Simulation summary

1. Zr3Si (space group I-4, no. 82), no spin: DFT-r2SCAN volume 21 Å3/atom
2. PbF2 (space group P63/mmc, no. 194): DFT-r2SCAN volume 15 Å3/atom; vs observed: PbF2 (Fm-3m): volume 18.02 Å³/atom (diffraction)
3. Th3SbAs3 (space group P213): r2SCAN+rVV10 volume 26 Å3/atom
4. Ni3Mo2N4 (space group R-3m, no. 166): DFT-r2SCAN volume 10 Å3/atom
5. NiIn3O6 (space group R-3): r2SCAN+U volume 12 Å3/atom
6. Cu2CdO4 (space group Fd-3m, no. 227): DFT-r2SCAN volume 11 Å3/atom
7. BiTiSiO5 (space group P1): r2SCAN+U+rVV10 volume 13 Å3/atom
8. Ni2ScNbO6 (space group R32, no. 155): r2SCAN+U volume 11 Å3/atom
9. Co2VO5 (space group C2/c, no. 15): r2SCAN+U volume 12 Å3/atom
10. SrTaCu2As3 (space group Pnna): DFT-r2SCAN volume 21 Å3/atom
11. LiSm2YTe5 (space group Cmc21, no. 36): r2SCAN+rVV10 volume 31 Å3/atom
12. IrP2O5 (space group C2/m): r2SCAN+rVV10 volume 13 Å3/atom